Computed values

Compound; Symmetry; System; Functional; Remark; Result; observed
BaPb2Sn3O9; P4/mmm; -; optB88-vdW; doubtful: the gap is so narrow that the bands may be inverted; mean electron mass 0.16 m_e; -
SiSe2; C2; +2% biaxial strain in the (001) plane; PET-OMAD-S (machine-learned potential); -; volume 31.5 Å³/atom; unstrained SiSe2 (Ibam): volume = 28.25 Å³/atom (diffraction)
Sr2Ca2Ni3F14; P-62m; -; PBE+U; -; largest spin moment on one atom 1.840 μB; -
NaBeAs; F-43m; -; PET-MAD-S 1.6 (machine-learned potential); -; elastic Debye temperature 374.6 K; -
Co3Pd3In2Bi2; Pmm2; -1% biaxial strain in the (010) plane; PBEsol; -; "density of states within about 0.2 eV of the Fermi level 0.754 states/eV per atom; spin polarisation near the Fermi level -27.48 %; largest spin moment on one atom 1.308 μB; energy relative to the unstrained cell 3.107 meV/atom; mean in-plane stress, positive in tension -2.842 GPa"; -
Ba2LaTaO6; R-3; biaxially strained by +4.5% in the (0001) plane; HSE06@PBE; -; calculated band gap 4.81 eV; -
ThPb2; P4/nmm; -; r2SCAN+SOC; -; density of states within about 0.2 eV of the Fermi level 0.548 states/eV per atom; -
MoNi; P-6m2; -; PBEsol; -; "resistivity times mean free path, ρλ (in the basal plane) 5.221 10⁻¹⁶ Ω m²; resistivity times mean free path, ρλ (along c) 6.528 10⁻¹⁶ Ω m²"; -